Computed values

Within DFT (r2SCAN), ScTaRuFe (space group F-43m) is found to have a heat of formation of -0.32 eV atom⁻¹.
Within DFT (r2SCAN), a neutral Co-on-Si antisite in Sc2CoSi2 (space group P4/mbm) (30-atom cell) is found to have a mean outward displacement of first-shell atoms from the defect site of -0.019 Å and a largest atomic shift in the host crystal of 0.112 Å.
Within hybrid DFT (HSE06), the point defect Sn(Li) (site 1 of 3) in Li7TaO6 (space group R3) (1 of 14 replaced) is found to have a calculated width of the largest electronic gap close to EF of 2.015 eV, a calculated occupied-unoccupied gap of 1.445 eV, a M_tot per cell of 1 μ_B and a largest local spin magnetic moment μ_spin of 0.206 μ_B.
Within MS0, Pb2Sb2O4ICl (space group Amm2) is found to have a heat of formation of -1.25 eV atom⁻¹.
Within PET-OMAD-S (machine-learned potential), the point defect Pd(Au) (next to 4 Al and 9 Au) in Au7Al5 (space group C2/m) (1 of 21 replaced) is found to have a substitution energy of -0.87 eV.
The (001) surface of Nb2Sn3 (space group Cmce) (thickness t = 7.1 Å) was studied in DFT-PBEsol, where its surface formation energy equals 1.56 J m-2.
Within TM, NaIBr3 (space group P-1) (remark: doubtful: it includes the strain energy of another functional's geometry) is found to have a heat of formation of -0.86 eV atom⁻¹.
The (101) surface of LaAu2Ag2 (space group I4/mmm) (thickness t = 11.5 Å) was studied in DFT (r2SCAN), where its surface formation energy equals 1.06 J m-2.
Within DFT (r2SCAN), the point defect P(S) (next to 3 La and 3 Y) in La5Y3S8 (space group R-3m) (doped with 12.5% phosphorus) is found to have a cell length a of 8.146 Å, a unit-cell edge length c of 20.14 Å, an average distance from the impurity site to the 6 nearest atoms of 2.842 Å and a lattice volume change on a per-atom basis of 1.214 %.
Within DFT-PBEsol, a neutral O interstitial in HfTaNbC3 (space group P3m1) (48-atom cell) is found to have an electronic density of states near the Fermi level (within about 0.4 eV) of 0.372 states/eV per atom.
Within DFT-PBEsol, pyrochlore Mn2Sb2O7 (remark: not the ground state) is found to have a cell length a of 10.16 Å. Experiment gives it a = 10.107 Å (neutron powder diffraction).
The point defect Nb(Al) (site 2 of 3) in MoAl5 (space group P6_322) (1 of 40 replaced) was studied in N12, where its electronic density of states near the Fermi level (within about 0.4 eV) equals 0.260 states/eV per atom.
CsRbY2Se4 (space group P-6m2) was studied in DFT (r2SCAN), where its heat of formation equals -2.04 eV atom⁻¹.
Y3MoO6 (space group R-3) was studied in Hartree-Fock, where its shear modulus (VRH average) equals 75.25 GPa, its VRH-averaged elastic modulus E equals 195.6 GPa, its elastic stiffness coefficient c11 equals 281.2 GPa, its elastic stiffness coefficient c12 equals 99.55 GPa and its elastic stiffness coefficient c13 equals 122.5 GPa.
Within GW (G0W0@r²SCAN), SnZrBr6 (space group C2/m) is found to have a calculated lowest direct band-gap energy E_dir of 3.234 eV.
The neutral point defect Si(Sn) (next to 4 Sn) in SiSn (space group P2/m) (supercell of 24 atoms, under tin-rich conditions) was studied in DFT (r2SCAN), where its E_form equals -0.52 eV.
Within BLYP+D3, NaLi3N12 (space group C2/m) (remark: doubtful: it includes the strain energy of another functional's geometry) is found to have a heat of formation of -0.28 eV atom⁻¹.
Y2SbTe (space group R-3m) was studied in LAK, where its electronic density of states near the Fermi level (within about 0.4 eV) equals 0.385 states/eV per atom.
Within LDA+U, MnS2O6F2 (space group P-3) (remark: doubtful) is found to have a harmonic average of the effective mass of holes over crystal directions of 2.829 m_0.
Within DFT (r2SCAN), the point defect Cr(Zn) in LiNbO3-type ZnTiO3 (space group R3c) (1 of 8 replaced) (remark: doubtful) is found to have a M_tot per cell of 4 μ_B.
A film, in (010) orientation, of Pt2B (ca. 8 Å thick, outermost platinum exchanged for nickel) was studied in DFT (r2SCAN), where its electronic density of states near the Fermi level (within about 0.2 eV) equals 0.455 states/eV per atom.
The neutral point defect Pt(La) (14-fold site) in La3Pt2 (space group R-3) (30-site supercell) was studied in hybrid DFT (HSE06), where its electronic density of states near the Fermi level (within about 0.4 eV) equals 0.712 states/eV per atom.
Ge2Si3C5 (space group Imm2) was studied in hybrid DFT (HSE06), where its calculated bandgap energy equals 0.00 eV.
The (100) surface of Pt5Cu4 (space group I4/mmm) (thickness t = 8.1 Å) was studied in r²SCAN+D3(BJ)-ATM, where its electron work function equals 4.95 eV.
Within hybrid DFT (HSE06), ZrTi2N4 (space group Cmcm) is found to have an average volume per atom of 10.2 Å³ per atom.
Within DFT-PBEsol, the (11-20) surface of Co3Cu (space group R-3m) (thickness t = 6.1 Å) is found to have a total magnetic moment per atom of 1.30 μB/atom.
Within DFT (r2SCAN), the point defect Sb(Ge) (4-fold site) in Ca2PtGe2 (space group C2/m) (1 of 12 replaced) is found to have a substitution energy of -0.23 eV.
Within r²SCAN+rVV10, In substituting for Tl in RbTlI2 (space group R-3m) (1 in 7) is found to have a calculated width of the largest electronic gap close to EF of 2.926 eV and a calculated occupied-unoccupied gap of 2.926 eV.
Within DFT-PBEsol, a film, in (010) orientation, of Ti3Ir2NiIn2Al (with a thickness of about 13 Å, orientation given in the ordered crystal's own axes) is found to have an electron work function of 4.46 eV.
Within r²SCAN+D3(BJ)-ATM, the point defect Sn(Bi) (site 2 of 2) in LaScBi2O6 (space group R3) (1 of 6 replaced) is found to have a calculated width of the largest electronic gap close to EF of 1.510 eV and a calculated occupied-unoccupied gap of 1.015 eV.
A freestanding sheet of HfPt4S2Se8 (space group Cm) (1-layer) was studied in rVV10, where its heat of formation equals -0.43 eV atom⁻¹.
Within HSEsol+SOC, the (010) surface of LaBiO2Se (space group P2_1/m) (thickness t = 6.1 Å) is found to have a valence band maximum below the vacuum level of 4.87 eV.